crystal & symmetry & system & measured & theory & remark & highest optical phonon frequency at Γ [1/cm] \\
\hline
FePtRhGe & F$\bar{4}$3m, cubic & - & - & HISS & doubtful: the run may have ended in a false, metastable or unconverged electronic or spin state; without LO-TO splitting & 227 \\
Ti$_{2}$WPd$_{3}$Ge$_{3}$ & Amm2, orthorhombic & - & - & PBEsol & without LO-TO splitting & 277 \\
Ga2Al3As5 & I-4m2 & - & - & PBEsol & without LO-TO splitting & 385 \\
BaSrPdSi & R3m & - & - & PET-OMat-S (machine-learned potential) & without LO-TO splitting & 257 \\
Al$_{4}$Te$_{2}$SeS & R3m, rhombohedral & - & - & HSE06+D3 & without LO-TO splitting & 457 \\
Rb$_{2}$CuBr$_{3}$Cl & Amm2, orthorhombic & - & - & HSE06 & not the ground state; without LO-TO splitting & 274 \\
Nb$_{5}$Ag & Cmmm, orthorhombic & +3% uniaxial strain along [100] & - & MACE-MPA-0 (machine-learned potential) & without LO-TO splitting & 189 \\
Mg3SnS4 & P4/mmm & - & - & HSE06 & without LO-TO splitting & 319 \\
ScNi4Ga & Cmmm & - & - & LDA & without LO-TO splitting & 387 \\
PdGeS$_{4}$ & P2/m, monoclinic & at 8 GPa & - & vdW-DF-C09 & without LO-TO splitting & 364 \\
Mg$_{3}$SiO & Pm$\bar{3}$m, cubic & - & - & PBEsol & without LO-TO splitting & 443 \\
Mg$_{2}$HgI$_{6}$ & C2/m, monoclinic & - & - & rVV10 & without LO-TO splitting & 223 \\
LiThNS & R$\bar{3}$m, rhombohedral & on the lattice of LiThNSe & - & PBEsol & without LO-TO splitting & 550 \\
pyrite-type PbO$_{2}$ & Pa$\bar{3}$, cubic & +3% shear strain between [110] and [001] & unstrained PbO2 (P42/mnm): highest zone-centre phonon 653 cm⁻¹ (Raman) & PET-MAD-S 1.6+D3(BJ) (machine-learned potential) & without LO-TO splitting & 560 \\
IrNiCu & P3m1, trigonal & - & - & r²SCAN & without LO-TO splitting & 274 \\
ordered Rb$_{1.5}$K$_{0.5}$S & P$\bar{4}$m2, tetragonal & - & - & r²SCAN & without LO-TO splitting & 183 \\